Computed values

Measurements on unstrained HfSe2 (P-3m1) find a density of 7.46 g/cm³. Measurements on unstrained HfSe2 (hexagonal, P-3m1) find a = 3.75 Å. According to r2SCAN+D3(BJ), 1T-hafnium diselenide [P-3m1] (+0.5% strain applied along the [0001] axis) has an a of 3.743 angstrom, a cell length c of 6.230 angstrom, a crystallographic density D$_{x}$ of 7.391 g/cm³, an average nearest-neighbor distance ⟨d$_{NN}$⟩ of 2.662 angstrom, a minimum distance from Hf to its nearest neighbors of 2.662 angstrom and a longest center-to-vertex distance in the Hf coordination polyhedron of 2.662 angstrom.
At the rev-vdW-DF2 level, KCuCl$_{2}$ [I-42d] (remark: doubtful: it relaxed to a cell whose proportions differ from the given one's by over 8%; without LO-TO splitting) shows a highest Γ-point phonon frequency of 248 cm⁻¹.
According to LAK, Ga3AlSb2As2 [Pm] (remark: doubtful: it includes the strain energy of another functional's geometry) has an E$_{form}$ of -0.34 eV atom⁻¹.
In the lab, unstrained LiI (Fm-3m) shows a volume of 27.00 Å³/atom (diffraction). According to HSE06+D3, LiI (lithium iodide) [P-3m1] (-1% strain applied along the [1-100] axis) has a V/N of 32.4 Å3/atom.
According to MACE-MPA-0 (machine-learned potential), Ca$_{3}$Al$_{2}$O$_{6}$ (tricalcium aluminate) [I4/mmm] has a softest optical mode frequency at q = 0 (negative if unstable) of 125.9 cm⁻¹.
At the hybrid DFT (HSE06) level, TaTi$_{2}$C$_{2}$N [P3m1] (remark: doubtful: it includes the strain energy of another functional's geometry) shows an E$_{form}$ of -1.16 eV atom⁻¹.
According to rVV10, HgSnSe [Cmme] (ε$_{biax}$ = +2% in the (001) plane) has a N(E) within ~0.2 eV of E$_{F}$ of 0.126 states/eV per atom and a ⟨σ$_{∥}$⟩ (tension positive) of 1.663 GPa.
At the DFT (r2SCAN) level, Sc$_{2}$TiN$_{3}$ [Immm] (remark: without LO-TO splitting) shows a highest Γ-point phonon frequency of 596 cm⁻¹.
According to MS1, Co3N [P6322] (-2.25% biaxial strain in the (11-20) plane, other dimensions held) has a N(E) within ~0.2 eV of E$_{F}$ of 0.515 states/eV per atom, a spin polarization P close to the Fermi level of 0.15 % and a largest local spin magnetic moment μ$_{spin}$ of 1.072 Bohr magnetons.
At the DFT (PBEsol) level, SrCa$_{5}$P$_{3}$At$_{3}$ [Cm] (under an applied pressure of 6 GPa) shows a static k value of 11.5.
At the DFT (r2SCAN) level, RuCu$_{3}$Al$_{4}$ [P4/mmm] shows a V/N of 13.0 Å3/atom.
At the r2SCAN+rVV10 level, RuOF [P3m1] (remark: without LO-TO splitting) shows a highest Γ-point phonon frequency of 550 cm⁻¹.
At the r2SCAN+rVV10 level, Ca$_{2}$Ag$_{3}$Au [R-3m] shows a calculated E$_{g}$ of 0.00 eV.
At the DFT (LDA) level, Li$_{2}$CdZnP$_{2}$ [R3m] shows an E$_{form}$ of -0.47 eV atom⁻¹.
At the hybrid DFT (HSE06) level, AcLu$_{3}$O$_{6}$ [Cm] shows an E$_{form}$ of -3.51 eV atom⁻¹.
When CdGeAs2 (I-42d) at ambient pressure is measured, the band gap is 0.57 eV. At the GW (G0W0 from HSE06) level, chalcopyrite CdGeAs2 [I-42d] (at 2 GPa) shows a calculated E$_{g}$ of 0.85 eV.